ErBiW2O9 (#62) by RPBE -> lattice constant a 32.643 Å, lattice constant b 5.743 Å, lattice constant c 4.030 Å [experiment: a = 32.112, b = 5.64, c = 3.958 Å (293 K, diffraction, on the paper's own axes)]
CoP (#62) by optB88-vdW -> elastic constant C33 304 GPa, elastic constant C44 109 GPa, elastic constant C66 109 GPa
spinel MnCr2S4 (#227) by PBE+U -> energy of formation -0.89 eV per atom
Bi2ZnB2O7 (Pba2) by DFT (PBEsol) -> energy of formation -1.85 eV per atom
alpha-LiFePO4 by r2SCAN0 -> calculated band gap 5.40 eV
CeB6 (#221) by PBE0 -> volume 10.0 Å³ per atom [experiment: volume 10.12 Å³/atom (165 K, diffraction)]
galenobismutite (PbBi2S4) by revPBE+D3 -> elastic constant C33 90.7 GPa, elastic constant C44 41.1 GPa, elastic constant C66 29.8 GPa
K3Cu3Th2S7 (Cmcm) by optB86b-vdW -> lattice constant a 4.035 Å, lattice constant b 13.991 Å, lattice constant c 24.558 Å
SrB4O7 (#31) by PET-OMat (a learned potential that was trained on PBE), at its own relaxed structure and not DFT's -> energy of formation -2.61 eV per atom [experiment: formation enthalpy -3332.6 kJ/mol (orthorhombic, 298 K)]
Nd2Zr2O7 (#227) by MS2 -> volume 13.8 Å³ per atom [experiment: volume 13.86 Å³/atom (diffraction)]
8H hexagonal perovskite LiBa4Ta3O12 by DFT-LDA -> lattice constant a 5.706 Å, lattice constant c 18.830 Å [experiment: a = 5.802, c = 19.085 Å (8H perovskite)]
Co2MnSn (#225) by MS2 -> lattice constant a 5.914 Å [experiment: a = 5.985 Å (D0_3)]
Rb5Li6B11O22 (#5), on the r2SCAN structure by G0W0@PBE -> calculated band gap 7.49 eV
BiMg2VO6 (#62) by DFT (PBE) -> lattice constant a 12.441 Å, lattice constant b 5.509 Å, lattice constant c 8.000 Å
RbSn2Br5 (#140) by r2SCAN meta-GGA -> volume 33.9 Å³ per atom
TlAsSe2 (#14) by r2SCAN+rVV10 -> energy of formation -0.28 eV per atom